Simulation summary

Task: estimate the r2SCAN meta-GGA result for BaPdCuSi₂ (space group I4̄m2, no. 119).
Answer: average volume per atom 19.5 A^3/atom

Q: What does r2SCAN meta-GGA give for Chevrel-phase LuMo₆Se₈?
A: The average volume per atom is 20.4 A^3/atom.

Q: What does r2SCAN meta-GGA give for Zr₄C₂BiAs (space group P6̄m2, no. 187)?
A: The average volume per atom is 17.6 A^3/atom.

Task: estimate the r²SCAN+rVV10 result for Pt₂SnTe₃ (space group P3̄m1, no. 164).
Answer: average volume per atom 24.6 A^3/atom

Task: estimate the r²SCAN+rVV10 result for C₁₄H₁₆O₄S (space group P1̄, no. 2).
Answer: average volume per atom 8.8 A^3/atom

Q: What does r²SCAN+U+rVV10 give for TlTi₂Cl₈ (space group P1̄, no. 2)?
A: The average volume per atom is 28.0 A^3/atom.

Task: estimate the r2SCAN meta-GGA result for Hf4NiRu3 (space group Pmmm).
Answer: average volume per atom 16.7 A^3/atom

Q: What does r2SCAN meta-GGA give for Y₂Sc₃Cu₂ (space group C2/m, no. 12)?
A: The average volume per atom is 22.9 A^3/atom.

Q: What does r2SCAN meta-GGA give for CoInAs (space group Pmn2₁, no. 31)?
A: The average volume per atom is 19.0 A^3/atom.

Task: estimate the r2SCAN meta-GGA result for EuYAl₆(BO₃)₈ (space group C2, no. 5).
Answer: average volume per atom 9.1 A^3/atom

Q: What does r2SCAN meta-GGA give for YRh₄B₄ (space group P4₂/n, no. 86)?
A: The average volume per atom is 12.4 A^3/atom.
As measured, YRh4B4 (P42/nmc) has a volume of 11.59 Å³/atom (diffraction).

Task: estimate the r2SCAN meta-GGA result for Ti₅NiPd₄ (space group P4/mmm, no. 123).
Answer: average volume per atom 15.0 A^3/atom

Q: What does r²SCAN+rVV10 give for BaIn₂ThTe₄ (space group P2/m, no. 10)?
A: The average volume per atom is 37.9 A^3/atom.

Q: What does r2SCAN meta-GGA give for Ag₂ThF₆ (space group Immm, no. 71)?
A: The average volume per atom is 15.7 A^3/atom.

Task: estimate the r²SCAN+rVV10 result for HgTeCl (space group C2/m, no. 12).
Answer: average volume per atom 31.0 A^3/atom

Task: estimate the r²SCAN+rVV10 result for C₉H₁₄CdKN₃O₁₀ (space group P1̄, no. 2).
Answer: average volume per atom 9.4 A^3/atom

Task: estimate the r2SCAN meta-GGA result for Mg₁₄CoNi (space group Amm2, no. 38).
Answer: average volume per atom 20.1 A^3/atom

Task: estimate the r²SCAN+rVV10 result for Pb₇Bi₄Se₁₃ (space group C2/m, no. 12).
Answer: average volume per atom 29.1 A^3/atom
Measurements on Pb7Bi4Se13 (C2/m) find a volume of 28.43 Å³/atom (100 K, diffraction).

Q: What does r²SCAN+rVV10 give for Na2BaS2 (space group P-3m1)?
A: The average volume per atom is 26.7 A^3/atom.

Q: What does r²SCAN+rVV10 give for Cs₂Rb₃BaCl₆ (space group C2/m, no. 12)?
A: The average volume per atom is 36.5 A^3/atom.

Q: What does r²SCAN+rVV10 give for BiMn₄Se₈ (space group R3̄m, no. 166)?
A: The average volume per atom is 24.1 A^3/atom.

Task: estimate the r²SCAN+rVV10 result for Cs₂Ce₂S₅ (space group Cmce, no. 64).
Answer: average volume per atom 27.8 A^3/atom

Q: What does r2SCAN meta-GGA give for Cu₄Au₃Al₂ (space group P1̄, no. 2)?
A: The average volume per atom is 14.1 A^3/atom.

Task: estimate the r²SCAN+rVV10 result for Cu₂GaTe₂Se (space group Cc, no. 9).
Answer: average volume per atom 24.2 A^3/atom

Task: estimate the r²SCAN+rVV10 result for C₃₂H₃₆Cl₂N₄O₄Ru (space group P1̄, no. 2).
Answer: average volume per atom 9.3 A^3/atom

Q: What does r2SCAN meta-GGA give for Ca₃In₂Ge₃O₁₂ garnet?
A: The average volume per atom is 12.5 A^3/atom.

Task: estimate the r²SCAN+rVV10 result for FrAsSe₃ (space group P2₁, no. 4).
Answer: average volume per atom 34.3 A^3/atom

Q: What does r²SCAN+U give for CuRuTaO₆ (space group Pc, no. 7)?
A: The average volume per atom is 11.0 A^3/atom.

Task: estimate the r²SCAN+rVV10 result for LiIn₂SnBr₅ (space group Cmc2₁, no. 36).
Answer: average volume per atom 30.5 A^3/atom

Task: estimate the r2SCAN meta-GGA result for Y₃Rh₂Si₂ (space group Pbcm, no. 57).
Answer: average volume per atom 20.3 A^3/atom

Q: What does r2SCAN meta-GGA give for Ni₂MnTe₃ (space group C2/m, no. 12)?
A: The average volume per atom is 22.3 A^3/atom.

Task: estimate the r2SCAN meta-GGA result for CoPt₃ (space group Cmmm, no. 65).
Answer: average volume per atom 14.6 A^3/atom
Experiment gives CoPt3 (Pm-3m) a volume of 14.06 Å³/atom (diffraction).